skutterudite CoSb3 was studied in PBE, where its VRH shear modulus G equals 57.96 GPa, its Young's modulus E in the Hill approximation equals 141.7 GPa, its second-order elastic constant C11 equals 182.3 GPa, its second-order elastic constant C12 equals 36.35 GPa, its second-order elastic constant C44 equals 49.64 GPa and its Hill-averaged Poisson ratio equals 0.222. In the lab, it shows a shear modulus of 57 GPa (skutterudite, 298 K, 95% dense), a Young's modulus of 136 GPa (skutterudite, 298 K, 99% dense) and a Poisson's ratio of 0.23 (skutterudite, 298 K, 99% dense).
Sn3SiO8 (space group Cmmm, No. 65) (+1% (100) biaxial strain) was studied in GLLB-SC, where its computed band gap equals 2.9 eV.
Within HSE06, Pb3ZnTe4 (space group Cmmm, No. 65) is found to have a computed band gap of 0.0 eV.
θ-Al2Cu (space group I4/mcm) (+3% biaxial strain in the (001) plane) was studied in EAM (force field), where its V/N equals 15 Å³ per atom. In experiments on unstrained Al2Cu (I4/mcm), the volume is 14.96 Å³/atom (diffraction).